Simulation summary

Hg2Zn3S3Te2 in Cm by HSE06 hybrid DFT => ΔH_f -0.56 eV atom⁻¹
monoclinic Ca₄Pd₄ZnAg in C2/m, monoclinic by r²SCAN+D3(BJ) => volume 21.0 Å^3/atom
tetragonal BaPbO3 in I4/mcm by HSE06 hybrid DFT => computed electronic band gap 0.37 eV
tetragonal barium aluminum tantalate in P4/mmm, tetragonal by DFT-LDA => computed electronic band gap 0.76 eV
tetragonal ordered In₀.₂Al₀.₈Sb₀.₆As₀.₄ in I4̄m2, tetragonal by DFT-LDA => ΔH_f -0.20 eV atom⁻¹
Mg3HgS4 in Cmmm by PBEsol+D3(BJ) (remark: without LO-TO splitting) => maximum zone-center phonon frequency (no LO-TO splitting) 346 cm⁻¹
rock-salt strontium telluride by DD-PBE0 => computed electronic band gap 2.65 eV [measured: smallest direct gap = 3.6 eV (optical spectroscopy)]
10H-silicon carbide in P3m1, trigonal, +1% uniaxial strain along [0001], other dimensions held by r2SCAN meta-GGA => low-frequency dielectric constant 10.0 [measured: unstrained SiC (phase not stated): static permittivity = 9.72 (single crystal, infrared Lorentz oscillator parameter)]